W (tungsten); LDA; elastic modulus C<sub>44</sub>: 153.9 GPa; polycrystalline Poisson's ratio ν (Hill average): 0.295; longitudinal wave velocity of the polycrystalline aggregate: 5.297 km/s; transverse elastic wave velocity in the polycrystal: 2.856 km/s; Debye temperature from elastic constants: 381.5 K [experiment: C44 160.7 GPa (single crystal, 300 K, adiabatic), Poisson's ratio 0.28 (polycrystal, 295 K), longitudinal speed of sound 5.17 km/s, transverse speed of sound 2.89 km/s (polycrystal, 295 K), Debye temperature 310 K (3-layer polytype, calorimetric, Debye curve fitted where Cm = half of 3R)]
ordered In<sub>0.75</sub>Ga<sub>0.25</sub>As (space group P3m1); r²SCAN (remark: doubtful); elastic modulus C<sub>44</sub>: 24.99 GPa; polycrystalline Poisson's ratio ν (Hill average): 0.284; empirical Vickers hardness estimate: 4.305 GPa; longitudinal wave velocity of the polycrystalline aggregate: 4.159 km/s; transverse elastic wave velocity in the polycrystal: 2.283 km/s; Debye temperature from elastic constants: 252.3 K
Janus PtSSe (space group P3m1); PBE+D3(BJ); elastic modulus C<sub>44</sub>: 49.76 GPa; average v<sub>F</sub>: 4.077 10⁵ m/s
TiSnSe<sub>4</sub> (space group P3m1); PBE+D3(BJ); elastic modulus C<sub>44</sub>: 8.03 GPa; polycrystalline Poisson's ratio ν (Hill average): 0.270